Computed values

Sc2SbBi in Pbcm, no. 57
functional: DFT (PBEsol)
elastic Debye temperature: 264.8 K

Yb4H4BrCl3 in I4mm, no. 107
functional: DFT (r2SCAN)
elastic Debye temperature: 217.8 K

Zr6NO2 in Pnnm, no. 58
functional: DFT (PBEsol)
elastic Debye temperature: 504.8 K

TiZr2C2 in C2/m, no. 12
functional: DFT (PBEsol)
elastic Debye temperature: 609.9 K

CsHSe in R3m, no. 160
functional: DFT (r2SCAN)
elastic Debye temperature: 108.5 K

In3Ga4P2As5 in Cm
functional: hybrid DFT (HSE06)
elastic Debye temperature: 319.7 K

Li6AsSb in P-6m2, no. 187
functional: DFT (PBEsol)
elastic Debye temperature: 388.7 K

Mg4SnTe2Se3 in Cm
functional: PET-OMat-S (machine-learned potential)
elastic Debye temperature: 172.7 K

PdPtZr2 in Pmn21, no. 31
functional: DFT (r2SCAN)
elastic Debye temperature: 253.5 K

AlAgSiTe2Se2 in C2, no. 5
functional: hybrid DFT (HSE06)
elastic Debye temperature: 210.9 K

Ga2Rb2As2O in C2/m, no. 12
functional: DFT (PBEsol)
elastic Debye temperature: 245.9 K

FeCrVSi in F-43m, no. 216
functional: DFT (r2SCAN)
remark: doubtful
elastic Debye temperature: 642.7 K

Pb3SrO4 in Pm-3m, no. 221
functional: DFT (PBEsol)
elastic Debye temperature: 279.1 K

BiCuBaSe3 in P21/m, no. 11
functional: DFT (PBEsol)
elastic Debye temperature: 207.5 K

AuBaSbTe3 in P21/m, no. 11
functional: DFT (PBEsol)
elastic Debye temperature: 165.4 K

GaGe2Sb in I-42d, no. 122
functional: DFT (PBEsol)
elastic Debye temperature: 280.8 K

LaY3HfZr3O14 in R-3m
functional: SevenNet-0 (machine-learned potential)
elastic Debye temperature: 508.6 K

LaCu2Si2 in Fmmm
functional: DFT (PBEsol)
elastic Debye temperature: 437.2 K
lab value: LaCu2Si2 (I4/mmm): Debye temperature 410 K (polycrystal, calorimetric, low-temperature specific heat by thermal relaxation)

FeTiSi in Pnma, no. 62
functional: DFT (PBEsol)
elastic Debye temperature: 590.8 K

K2ICl in P4/mmm, no. 123
functional: DFT (PBEsol)
elastic Debye temperature: 166.1 K

HgMg5O6 in C2/m, no. 12
functional: MACE-MPA-0+D3(BJ) (machine-learned potential)
elastic Debye temperature: 579.9 K

MgCd3Te3Se in R3m
functional: hybrid DFT (HSE06)
elastic Debye temperature: 176.7 K

Al3ScGa2N4P2 in Cm, no. 8
functional: PET-OMAD-S (machine-learned potential)
elastic Debye temperature: 505.7 K

Y4Hf3O12 in P-1
functional: SevenNet-l3i5+D3(BJ) (machine-learned potential)
elastic Debye temperature: 465.2 K